Simulation summary

At the r2SCAN+U level, Zn2WO4 (C2/c, No. 15) shows a 4-phonon to total scattering rate ratio τ_4ph⁻¹/τ_tot⁻¹ for heat-carrying modes (phonon BTE, r2SCAN+U, 300 K) of 23.4 %.
At the DFT-r2SCAN level, K2Mg5Sn3 (I4/mmm) shows an average volume per atom of 28.8 Å³/atom.
According to r2SCAN+rVV10, the (001) surface of CsMgSbTe3 (Cmc21) has a specific surface energy of 0.26 J/m2.
According to DFT-r2SCAN, the (101) surface of SrAl2O4 (P21/m) has a specific surface energy of 1.10 J/m2.
At the r2SCAN+U level, Cu6CrO8Br (Fm-3m) (remark: the magnetic order is undecided) shows a max. atomic moment of 2.11 Bohr magnetons, a saturation magnetization of 0.19 T, an unsigned degree of spin polarisation at EF of 48 % and an energetic preference for ferromagnetism over the lowest-lying alternative ordering of -7 meV per magnetic atom.
According to DFT-r2SCAN, Mg2CrNb2O8 (C2/c, No. 15) has a formation energy of -2.79 eV atom⁻¹.
According to DFT-HSE06, ordered Mg0.5Cd0.5SiP2 (I-4, No. 82) has a calculated E_gap of 2.09 eV.
At the DFT-r2SCAN level, Li3Ta12O31 (Pm) shows a magnetization M of 0.00 Bohr magnetons per atom.
According to DFT-r2SCAN, BaAl4 (I4/mmm, No. 139) has a ρ_calc of 3.45 g/cm³, an energy relative to competing phases of -106 meV per atom, an energy of cohesion of 3.56 eV atom⁻¹ and an electronic DOS g(EF) of 0.23 per eV per atom. In experiments on it, the density is 3.54 g/cm³ (X-ray density).
At the r2SCAN, intrinsic part, bands filled at 300 K level, La5Pb3As (P6_3/mcm, No. 193) shows a σSH (r2SCAN, spin ∥ spin current) of 119 ħ/e S/cm and a r2SCAN SHC of -161 ħ/e S/cm.
According to TASK, ZnIn2O4 (P4_122, No. 91) has a calculated E_gap of 2.09 eV.
According to DFT-PBEsol, the (11-21) facet of Zr5Te6 (P-3m1, No. 164) has a work function φ of 4.02 eV.
At the phonons alone in r2SCAN, at 300 K level, Ca3MgH2 (Cmcm, No. 63) shows a mean free path of conduction electrons at 300 K with the r2SCAN meta-GGA of 9.3 nm.
At the r2SCAN+DMFT at 600 K with no U on the anions level, KIr2O6 (P-31m) shows a conductivity spectral weight from 0 to 0.5 eV in DMFT, normalised to its band-theory value of 96 %, a T_vis of a 10 nm film from DMFT of 84.6 %, a solar absorptance αs of the smooth metallic surface (DMFT) of 63 %, an α_DMFT(λ = 633 nm) of 14.7 per μm, a R(633 nm) from DMFT of 36 % and a paramagnetic gap from the DMFT optics calculation of 0.0 eV.
According to Meep, on r2SCAN+U with the gap of HSE06, CaV13O18 (P1, No. 1) has a 193 nm extinction ratio as a wire-grid polarizer of 12.6 dB and a wire-grid transmission for the passed polarisation at 193 nm of 49 %.
According to r2SCAN+U with independent particles and r2SCAN+U's gap, Fe17O18 (P-1, No. 2) has an independent-particle electronic dielectric constant of 5.42, an α at λ = 589 nm of 0.42 per μm and a photovoltaic efficiency limit for an absorber thickness of 30 nm of 5.3 %.
According to r2SCAN+rVV10, the (001) surface of Mg6GaGe2 (Immm) has a specific surface energy of 0.92 J/m2.
At the DFT-r2SCAN level, Ti2GeN (P6_3/mmc, No. 194) shows a lowest plasma frequency ωp along any direction of 3.42 eV, a highest Drude plasma frequency along any direction of 5.87 eV, a Drude plasma frequency for E ∥ a of 5.87 eV, an unscreened plasma frequency along b of 5.87 eV, an intraband plasma frequency for c-axis polarisation of 3.42 eV and a root-mean-square band velocity at EF of 5.16 10⁵ m/s.
At the r2SCAN+rVV10 level, TlPm3Te2 (C2/c, No. 15) shows a modulus of rigidity (G) of 32 GPa and an elastic modulus (E) of 82 GPa.
At the G0W0 from r2SCAN (with r2SCAN's spin-orbit coupling added) level, Bi2OS2 (P4/nmm, No. 129) shows a calculated spin-orbit-corrected G0W0 minimum direct gap of 0.77 eV and a calculated energy difference between the lowest direct and fundamental quasiparticle gaps (G₀W₀ including spin–orbit coupling) of 0.00 eV.
According to DFT-r2SCAN, Sc5Se4S (R-3m) has a ρ_calc of 4.81 g/cm³, an energy relative to competing phases of 19 meV per atom, an energy of cohesion of 5.21 eV atom⁻¹ and an electronic DOS g(EF) of 0.62 per eV per atom.
According to linear response in r2SCAN, TaGe2 (P6_222, No. 180) has a λep (r2SCAN) of 0.61.
According to r2SCAN, with HSE06's ε∞, Gd6WO12 (R-3, No. 148) has a low-frequency dielectric constant of 23.7.
At the DFT-HSE06 level, Ba6CeO8 (Fm-3m, No. 225) shows a calculated Eg (direct) of 4.22 eV.
At the DFT-HSE06 level, Ca2B2O5 (P2_1/c, No. 14) shows a calculated E_gap of 6.52 eV.
According to DFT-r2SCAN, La4GaSi3 (Pmm2, No. 25) has a formation energy of -0.79 eV atom⁻¹.
At the DFT-r2SCAN level, Li3Pd4Sb (I4/mmm) shows a magnetization M of 0.00 Bohr magnetons per atom.
According to PBEsol, with HSE06's band energies, RbNbO3 (P4mm, No. 99) has a hole weighted mobility μw (mobility × DOS mass^(3/2)) of 35 cm²/Vs and a basal-plane hole mobility (tetragonal, trigonal or hexagonal crystal) of 7 cm²/Vs.
According to DFT-r2SCAN, the (112) surface of Ta2Ga (I4/mcm) has a work function φ of 4.15 eV.
According to DFT-r2SCAN, InP has an average volume per atom of 25.8 Å³/atom. In experiments on InP (F-43m), the volume is 25.27 Å³/atom (diffraction).
At the r2SCAN+rVV10 level, Ni7SbAs2 (I4/mmm, No. 139) shows a magnetization M of 0.00 Bohr magnetons per atom.
At the DFT-HSE06 level, KLi2P (P6/mmm, No. 191) shows a formation energy of -0.55 eV atom⁻¹.